DFT results

[PET-MAD-S 1.6 (machine-learned potential)] NiAs-type PtSn (P63/mmc): volume = 20.3 Å³ per atom; vs experimental value: volume = 19.91 Å³/atom (diffraction)
[PET-OMAD-S+D3(BJ) (machine-learned potential)] rhombohedral BaTiO3 (R3m), +1.5% biaxial strain in the (0001) plane, other dimensions held: energy relative to the unstrained cell = 5.966 meV/atom, mean in-plane stress, positive in tension = 4.899 GPa
[MACE-MPA-0 (machine-learned potential)] vanadium palladium silicide VPdSi (P4/nmm, #129) (remark: doubtful: the cell is unstable against strain in DFT): elastic constant C44 = 67.23 GPa, Poisson's ratio (Hill average) = 0.366
[r2SCAN] BAlN₂ (R3̄m, #166): volume = 6.8 Å³ per atom
[r2SCAN] TaW₂Nb intermetallic (F4̄3m, #216): volume = 16.8 Å³ per atom
[PBEsol] L12 ScPt3 (Pm-3m): elastic constant C44 = 134.5 GPa, Poisson's ratio (Hill average) = 0.294, longitudinal speed of sound in a polycrystal = 4.698 km/s, transverse speed of sound in a polycrystal = 2.535 km/s, elastic Debye temperature = 338.4 K
[PBE] Ti₂CN (P4/mmm, #123): density of states within about 0.4 eV of the Fermi level = 0.315 states/eV per atom, energy of mixing from TiC and TiN in the Fm-3m structure = -38.15 meV/atom
[PBEsol] NaCl-type CsI: theoretical band gap = 3.89 eV; vs experimental value: CsI (phase not stated): band gap = 6.2 eV (Tl-activated, approximate)
[vdW-DF2] L12 Ir₃Ti (Pm3̄m, #221): elastic constant C44 = 174.2 GPa, Poisson's ratio (Hill average) = 0.267, longitudinal speed of sound in a polycrystal = 4.917 km/s, transverse speed of sound in a polycrystal = 2.772 km/s, elastic Debye temperature = 366.9 K
[HSE06] HfPdPb intermetallic (F4̄3m, #216): theoretical smallest direct gap = 1.706 eV
[revTPSS] Al₂GaBN₄ (I4̄2m, #121): electron effective mass = 0.39 electron masses
[MACE-MPA-0 (machine-learned potential)] Ta₂WRu intermetallic (P4/mmm, #123): elastic constant C44 = 104.4 GPa, Poisson's ratio (Hill average) = 0.321, longitudinal speed of sound in a polycrystal = 5.211 km/s, transverse speed of sound in a polycrystal = 2.677 km/s, elastic Debye temperature = 350.3 K
[PET-OMAD-S (machine-learned potential)] rock salt TiC: bulk modulus = 277 GPa; vs experimental value: bulk modulus = 242 GPa (cubic, polycrystal, 293 K)
[r2SCAN] tetragonal SrC2 (I4/mmm), +2% uniaxial strain along [110]: energy relative to the unstrained cell = 2.053 meV/atom, uniaxial stress, positive in tension = 1.721 GPa
[PET-OMat-S (machine-learned potential)] lithium copper germanide Li₂CuGe (F4̄3m, #216): longitudinal speed of sound in a polycrystal = 4.998 km/s, transverse speed of sound in a polycrystal = 2.985 km/s, elastic Debye temperature = 416.2 K
[r2SCAN] nickeline (NiAs), under biaxial strain of +2% in the (0001) plane: density of states within about 0.2 eV of the Fermi level = 0.560 states/eV per atom, mean Fermi velocity = 5.449 10⁵ m/s, energy relative to the unstrained cell = 9.076 meV/atom, mean in-plane stress, positive in tension = 4.882 GPa
[PBEsol] hexagonal GeO₂: lowest optical phonon at the zone centre (negative if imaginary) = 118.5 cm⁻¹, mean lattice thermal conductivity at 300 K = 6.108 W/(m K), lattice thermal conductivity across the c axis at 300 K = 4.337 W/(m K), lattice thermal conductivity along the c axis at 300 K = 9.649 W/(m K), mean lattice thermal conductivity at 300 K with a single isotope of each element = 6.173 W/(m K); vs experimental value: GeO2 (P42/mnm): thermal conductivity = 52.9 W/(m K) (film, 1100 nm, along c, 300 K, time-domain thermoreflectance)
[PET-MAD-S 1.6 (machine-learned potential)] yttrium scandium gallium nitride YScGaN₃ (P3m1, #156): volume = 11.7 Å³ per atom
[PBEsol] Al2PAs (P-4m2), +4.5% biaxial strain in the (001) plane: strain normal to the (001) plane = -4.887 %
[PBEsol] AlBP₂ (R3m, #160), uniaxial [112̄0] strain of -1%: lattice constant a = 3.504 Å, lattice constant c = 17.90 Å, density = 2.627 g/cm³, mean distance to the nearest neighbour = 2.073 Å, shortest distance from B to its first shell of neighbours = 1.966 Å, longest distance from B to its first shell of neighbours = 2.117 Å
[GLLB-SC] wurtzite MgSe (P6₃mc, #186), +2% biaxial strain parallel to (0001), zero out-of-plane strain: hole mass (harmonic mean over directions) = 0.607 m_e
[MS2] indium scandium nitride InScN₂ (P3m1, #156) (remark: doubtful: it includes the strain energy of another functional's geometry): formation energy = -0.84 eV per atom
[PBEsol] layered RhLiO₂, uniaxial [112̄0] strain of +1.6% (remark: without LO-TO splitting): highest zone-center phonon = 504 cm⁻¹
[PBEsol] cubic perovskite MgCsF₃: theoretical band gap = 6.87 eV
[PBEsol] Mg4Ag3Au (Im-3m): density of states within about 0.4 eV of the Fermi level = 0.288 states/eV per atom, highest zone-centre vibration of the computed cell = 259.7 cm⁻¹, energy of mixing from MgAg and MgAu in the Pm-3m structure = -4.113 meV/atom
[PBEsol] beta-Sn (I41/amd), at 2 GPa: lattice constant a = 5.757 Å, lattice constant c = 3.138 Å, density = 7.580 g/cm³, mean distance to the nearest neighbour = 2.984 Å, shortest distance from Sn to its first shell of neighbours = 2.984 Å, longest distance from Sn to its first shell of neighbours = 3.138 Å; vs experimental value: Sn (bct, I41/amd) at ambient pressure: a = 5.83, c = 3.18 Å (293 K); Sn (white tin, I41/amd) at ambient pressure: density = 7.3 g/cm³ (293 K)
[LDA] wurtzite ZnO (P6₃mc, #186), +2.25% biaxial strain parallel to (0001), zero out-of-plane strain: electron effective mass = 0.16 electron masses; vs experimental value: unstrained ZnO (P63mc): electron mass = 0.3 m_e
[PBEsol] alpha-AlF3 (R-3c): volume = 11.0 Å³ per atom; vs experimental value: volume = 10.92 Å³/atom (diffraction)
[PBEsol] pyrite-type MgSe₂: theoretical smallest direct gap = 1.746 eV
[PBEsol] AuGa₂ intermetallic (Fm3̄m, #225), uniaxial [001] strain of -1.2% (remark: without LO-TO splitting): highest zone-center phonon = 151 cm⁻¹
[PBEsol] AlB2-type HfB2 (P6/mmm): bulk modulus = 266 GPa; vs experimental value: bulk modulus = 222 GPa
[PBE0@PBE] cubic antiperovskite Ca₃NSb, -3% biaxial strain parallel to (111), zero out-of-plane strain: theoretical smallest direct gap = 1.832 eV